Ba4AgAuO6 (space group Cmcm), at 20 GPa | PBEsol | V/N 14.9 Å^3/atom
Mo2Co (space group I4/mcm), -1.5% uniaxial strain along [110] | SevenNet-0 (machine-learned potential) | V/N 14.2 Å^3/atom
Mn2Co3NiAu2N (space group Fmm2), -0.75% biaxial strain in the (001) plane | PBEsol | V/N 11.5 Å^3/atom
ZnIn4P4Se (space group R3m), +2.4% biaxial strain in the (0001) plane | HSE06 | V/N 26.1 Å^3/atom
Ti4MnCu3 (space group P4/mmm) | PBEsol | V/N 13.7 Å^3/atom
Ba3Y4O9 (space group R3), -2.4% biaxial strain in the (0001) plane | PET-MAD-S 1.6 (machine-learned potential) | V/N 16.5 Å^3/atom
Zn4AlGaO7 (space group P6_3/mmc), +1.5% biaxial strain in the (0001) plane | r2SCAN | V/N 11.2 Å^3/atom
MgZrCo2 (space group Fm-3m) | EAM (force field) | V/N 16.0 Å^3/atom
Zr2PdSi2 (space group P4/mbm) | SevenNet-l3i5 (machine-learned potential) | V/N 17.2 Å^3/atom
SrHfPb2O6 (space group F-43m) | HSE06 | V/N 14.4 Å^3/atom
La2ScSn2 (space group Immm) | r2SCAN | V/N 30.8 Å^3/atom
Hf5TiC2N4 (space group C2/m), +1% biaxial strain in the (001) plane | PBEsol | V/N 11.5 Å^3/atom
Nb2C (space group P-3m1), +2% biaxial strain in the (11-20) plane | PBEsol | V/N 14.2 Å^3/atom
orthorhombic ZnGeN2 (space group Pna21), +0.75% uniaxial strain along [100] | PBEsol | V/N 11.4 Å^3/atom [experimental value: unstrained ZnGeN2 (Pna21): volume = 11.40 Å³/atom (diffraction)]
Nb3VCrN5 (space group R3m) | HSE06 | V/N 10.1 Å^3/atom
Mn2NiZnC (space group P4/mmm), spins parallel | LDA | V/N 10.4 Å^3/atom